Simulation summary

r2SCAN+rVV10 run on akimotoite (MgSiO₃), (0001) slab, t_film = 9.1 Å finished: theoretical band gap = 4.70 eV [measured: bulk MgSiO3 (enstatite, Pbca): band gap = 8.8 eV (300 K, normal-incidence specular reflectance)]
DFT-LDA run on Hf6Co3NiSi6 in Cm finished: theoretical band gap = 0.00 eV
PW91 run on CuPt-ordered InGaSb₂ finished: theoretical band gap = 0.00 eV [measured: Ga0.5In0.5Sb (alloy, F-43m): band gap = 0.34 eV]
GGA-PBE run on (010) B33 ZrNi surface, t_film = 15.0 Å finished: theoretical band gap = 0.00 eV [measured: bulk ZrNi (CrB type, Cmcm): band gap = 0 eV (a metal, no gap)]
DFT-LDA run on (101̄0) 2H-SiC surface in P6₃mc, no. 186, H-terminated 5.3 Å slab finished: theoretical band gap = 3.30 eV [measured: bulk SiC (2H, P63mc): band gap = 3.2 eV]
r2SCAN meta-GGA run on Co in Im3̄m, no. 229 finished: theoretical band gap = 0.00 eV [measured: Co (P63/mmc): band gap = 0 eV (a metal, no gap)]
revPBE run on wurtzite GaP in P63mc, (10-10) surface, 13.5 Å film finished: theoretical band gap = 1.48 eV [measured: GaP (wurtzite, P63mc): band gap = 2.13 eV (nanostructure, 4 K)]
HSEsol run on W₂S₃Se in P2₁/m, no. 11 finished: theoretical band gap = 1.31 eV